Calculated properties

Formula & Symmetry & Functional & Average volume per atom [A^3/atom] & experiment \\
\hline
Ta$_2$BCl$_2$ & P$\bar{3}$m1, trigonal & r²SCAN & 17.9 & - \\
Zn$_{14}$As$_2$S$_{17}$ & Cm, monoclinic & r²SCAN+rVV10 & 20.8 & - \\
Mg$_5$Pd & P4/mmm, tetragonal & r²SCAN & 20.2 & - \\
InGaTe2 & R3m & r²SCAN & 34.6 & - \\
MoSiP & C2/m, monoclinic & r²SCAN & 15.1 & - \\
SrSn$_2$Se$_3$ & P$\bar{3}$m1, trigonal & r²SCAN+rVV10 & 28.4 & - \\
Na$_2$SbAsTe$_4$ & P1, triclinic & r²SCAN & 31.6 & - \\
Ba$_2$CoS$_3$ & Pnma, orthorhombic & r²SCAN & 26.5 & - \\
HgPtS$_2$ & P2$_1$/c, monoclinic & HSE & 21.3 & - \\
Cu$_3$Cd$_4$Ga & I4/mcm, tetragonal & r²SCAN & 16.7 & - \\
SnNb$_2$O$_6$ & R3, rhombohedral & r²SCAN & 13.9 & SnNb2O6 (C2/c): volume 12.87 Å³/atom (diffraction) \\
LiCaFeAs$_2$ & P2$_1$/c, monoclinic & r²SCAN & 20.5 & - \\